Simulation summary

With DFT (PBEsol), we obtain for ilmenite-type ZnSiO3 (space group R-3) (remark: without LO-TO splitting) a maximum zone-center phonon frequency (no LO-TO splitting) of 767 cm-1.
With PET-OMat-S (machine-learned potential), we obtain for monoclinic Sr4MnPdO6 (space group C2/m) (remark: doubtful: the cell and its end members may not have kept one structure) an energy of mixing ΔE_mix (reference states: Sr2MnO3 and Sr2PdO3, both in space group Immm) of -29.96 meV/atom.
Calculations on cubic Rh2CuGe (space group Fm-3m) with DFT-LDA yield a ΔE_f of -0.40 eV/atom.
Calculations on trigonal Ta4VC2N3 (space group P3m1) with SevenNet-0 (machine-learned potential) yield a C44 of 38.22 GPa, a Hill-averaged Poisson ratio of 0.363, a longitudinal sound velocity v_l (polycrystalline) of 5.475 km/s, a S-wave velocity of the polycrystalline material of 2.537 km/s and a θ_D from elastic constants of 383.3 K.
Calculations on cubic GaTaO4 (space group F-43m) with r2SCAN meta-GGA (remark: without LO-TO splitting) yield a maximum zone-center phonon frequency (no LO-TO splitting) of 1058 cm-1.
With DFT (PBEsol), we obtain for orthorhombic Sr2CdSb2 (space group Cmc2_1) (+0.5% uniaxial strain parallel to [001]) a frequency of the lowest Γ-point optical mode (negative values denote imaginary frequencies) of 50.95 cm-1.
Calculations on triclinic Zr8TaW (space group P-1) with PET-OMat-S (machine-learned potential) yield a G_VRH of 22.22 GPa, a Hill Young's modulus E_H of 61.45 GPa, a maximum zone-centre phonon frequency ω_max of the modelled cell of 167.8 cm-1, a Hill-averaged Poisson ratio of 0.383, a longitudinal sound velocity v_l (polycrystalline) of 3.752 km/s and a S-wave velocity of the polycrystalline material of 1.635 km/s.
Calculations on OsHBr6 (space group C2/m) (at 8 GPa) with r2SCAN+SOC yield a maximum atom-resolved spin moment of 1.471 μB and a maximum absolute local orbital moment of 0.039 μB.
Calculations on orthorhombic YWO4 (space group Cmmm) with DFT-LDA (remark: doubtful: it includes the strain energy of another functional's geometry) yield a ΔE_f of -3.04 eV/atom.
Calculations on cubic Ba2ZnGe (space group Fm-3m) with r2SCAN meta-GGA yield a ΔE_f of -0.43 eV/atom.
Calculations on tetragonal In4BP5 (space group I-4m2) (using the Ga4BP5 cell parameters) with r2SCAN meta-GGA yield a density of states N(E) averaged over approximately E_F ± 0.2 eV of 0.031 states/eV per atom.
Calculations on trigonal CaMgPd2Ga2 (space group P-3m1) with HISS yield a density of states N(E) averaged over approximately E_F ± 0.2 eV of 0.301 states/eV per atom.
With r2SCAN meta-GGA, we obtain for tetragonal CaCo2Si2 (space group I4/mmm) a unit-cell parameter a of 3.866 angstrom, a c-axis length of 9.881 angstrom, a mass per unit volume of 4.816 g/cc, a mean distance to the closest neighbouring atom of 2.406 angstrom, a shortest Co nearest-neighbour distance of 2.249 angstrom and a maximum first-shell Co–neighbour separation r_max of 2.249 angstrom. Experiment gives it a = 3.92, c = 9.92 Å.
Calculations on hexagonal Cu3N (space group P6_322) (using the Ni3N cell parameters) with DFT-LDA yield a density of states N(E) averaged over approximately E_F ± 0.2 eV of 0.369 states/eV per atom.
Calculations on CuS (space group Fm-3m) with HSE06 hybrid DFT yield a mean atomic volume of 14.4 Å3/atom. In experiments on CuS (P63/mmc), the volume is 16.82 Å³/atom (55 K, diffraction).
Calculations on hexagonal LuO (space group P6_3/mmc) with HSE06 hybrid DFT yield a mean atomic volume of 13.1 Å3/atom.